* InGaPAs (space group R3m): MS-B86bl V/N 24.8 Å3/atom
* Cu$_{3}$Al (space group I4/mmm, No. 139): PBEsol V/N 12.0 Å3/atom
* bismuth sulphide (Bi$_{2}$S$_{3}$) (space group R$\bar{3}$c, No. 167): PBEsol V/N 27.2 Å3/atom [experiment: Bi2S3 (Pnma): volume = 24.91 Å³/atom (diffraction)]
* GaAl3P2Sb2 (space group R3m): HSE06 V/N 24.7 Å3/atom
* PdCuBiO (space group P4/nmm, No. 129): HSE06 V/N 18.8 Å3/atom
* TiTaC$_{2}$ (space group P4mm, No. 99): r²SCAN V/N 10.7 Å3/atom
* AgTlS$_{2}$ (space group P$\bar{4}$m2, No. 115): r²SCAN V/N 25.7 Å3/atom
* ZrTa$_{2}$TiB$_{4}$ (space group Pmm2, No. 25): PET-MAD-S 1.6 (machine-learned potential) V/N 11.6 Å3/atom
* Hf$_{4}$RhZn (space group P4/mmm, No. 123): GAM V/N 19.5 Å3/atom
* K$_{4}$GaB$_{3}$C$_{4}$ (space group Imm2, No. 44): PBEsol V/N 12.9 Å3/atom
* La$_{2}$Cu$_{2}$I (space group P$\bar{6}$m2, No. 187): MACE-MPA-0 (machine-learned potential) V/N 28.2 Å3/atom
* Cu$_{2}$HgSnTeSe$_{3}$ (space group Cm, No. 8): PET-OMat-S (machine-learned potential) V/N 26.8 Å3/atom
* Hf$_{2}$ZrTiO$_{8}$ (space group Cmm2, No. 35): r²SCAN V/N 12.0 Å3/atom
* LaAuZnP$_{2}$ (space group P3m1, No. 156): SCAN+rVV10 V/N 20.4 Å3/atom
* rock-salt sodium fluoride (space group Fm$\bar{3}$m, No. 225): PBEsol V/N 12.4 Å3/atom [experiment: volume = 12.44 Å³/atom (303 K, diffraction)]
* Al$_{5}$N$_{2}$P$_{3}$ (space group R3m, No. 160), [11$\bar{2}$0] axis strained uniaxially by -1.6%: PET-OMAD-S (machine-learned potential) V/N 16.0 Å3/atom
* LaH$_{2}$Br (space group R$\bar{3}$m, No. 166): PET-MAD-S 1.6+D3(BJ) (machine-learned potential) V/N 18.5 Å3/atom
* RuIn$_{3}$ (space group P4$_{2}$/mnm, No. 136), [110] axis strained uniaxially by +1.6%: r²SCAN V/N 22.6 Å3/atom
* V4CoZn (space group P4/mmm): PET-OMat-S (machine-learned potential) V/N 13.0 Å3/atom
* Rb$_{2}$LuAgCl$_{6}$ (space group Fm$\bar{3}$m, No. 225): r²SCAN V/N 29.2 Å3/atom
* CdAl$_{2}$GeSbAs$_{3}$ (space group Cm, No. 8): OFR2 V/N 25.1 Å3/atom
* Nb$_{5}$VAl$_{2}$ (space group I4/mmm, No. 139): HSE03 V/N 16.8 Å3/atom
* MoAuLiO4 (space group #82): SevenNet-0 (machine-learned potential) V/N 16.7 Å3/atom
* La$_{3}$Au$_{3}$Bi$_{2}$SbH$_{3}$ (space group R3, No. 146): HSE06 V/N 21.6 Å3/atom
* Zn$_{3}$PCl$_{3}$ (space group Pm, No. 6): r²SCAN V/N 24.1 Å3/atom
* magnesium monosulfide (MgS) (space group R3m, No. 160): r²SCAN V/N 22.6 Å3/atom [experiment: MgS (Fm-3m): volume = 17.61 Å³/atom (diffraction)]
* YNi$_{4}$Ga (space group Cmmm, No. 65): MS1 V/N 13.7 Å3/atom
* Mg$_{2}$HgZn$_{3}$S$_{6}$ (space group P3m1, No. 156): PBEsol V/N 21.3 Å3/atom
* RuGe (space group P6/mmm, No. 191): HSE06 V/N 16.3 Å3/atom
* KNaH4N2 (space group Pm): SCAN+rVV10 (remark: doubtful: the cell isn't fully relaxed) V/N 11.6 Å3/atom
* InGaS3 (space group Cmc21), -2% uniaxial strain along [100]: r2SCAN+D3(BJ) V/N 22.1 Å3/atom
* Ga4NP2As (space group Pmm2): PET-OMAD-S (machine-learned potential) V/N 18.2 Å3/atom